formula & space group & system & experiment & method & volume [Å³ per atom] \\
\hline
ε-indium sulfide & - & P = 4 GPa & In2S3 (R-3c) at ambient pressure: volume 21.83 Å³/atom (diffraction) & r2SCAN+rVV10 & 21.1 \\
CaPdCuGa & R3m & - & - & PET-OMAD-S (machine-learned potential) & 19.2 \\